In4Ga4SSe7 (P3m1, no. 156), at 2 gigapascals by PBE+D3(BJ) -> computed band gap 0.52 eV
SiZr2NbO8 (P-4m2, no. 115) by LAK -> computed band gap 0.00 eV
Ge2SnS2Te (Imm2) by PBE0@PBE (remark: doubtful: the step to a band edge, which was taken from another method's bands, may not hold here) -> computed band gap 0.90 eV
GaAl3O6 (Cm, no. 8), +2% uniaxial deformation along [100] by HSE06@PBE -> computed band gap 5.37 eV [measured: GaAl3O6 (alloy, R-3c): band gap = 7.88 eV (film, XPS energy-loss onset)]
TiSi2O6 (C222, no. 21), +2.4% (100) biaxial strain by hybrid DFT (HSE06) -> computed band gap 5.82 eV
Mo2CoS4 (C2/m, no. 12) by GFN1-xTB (tight binding) -> computed band gap 0.00 eV
Co3AgCuIn (P3m1) by DFT-PBEsol -> computed band gap 0.00 eV
rutile-type ZnF2, +1.5% shear deformation between [001] and [100] by PBEsol0 -> computed band gap 6.60 eV [measured: unstrained ZnF2 (P42/mnm): band gap = 7.0 eV]
MoTe2, sheet, -0.8% uniaxial strain in its plane, at right angles to a shortest lattice vector by DFT (r2SCAN) -> computed band gap 1.15 eV
SnGeSiO6 (P2, no. 3) by HSE06@PBE -> computed band gap 4.75 eV
Ge7Si9 (Pm, no. 6), +2.4% (010) biaxial strain by DFT-PBEsol -> computed band gap 0.25 eV
CdZn3S2Se2 (P3m1, no. 156), -3.6% equibiaxial strain in (0001), other strain components zero by HSE06@PBE -> computed band gap 1.60 eV
HfZrN (Cmmm, no. 65), -2% uniaxial deformation along [010] by DFT-PBEsol -> computed band gap 0.00 eV
HfZrBr8 (P2), on the lattice of HfZrCl8 by HSE06@PBE -> computed band gap 3.71 eV
CsPbCl3 (Pnma, no. 62) by PBE0 -> computed band gap 4.95 eV
VNiSb (F-43m, no. 216) by DFT (r2SCAN) -> computed band gap 0.00 eV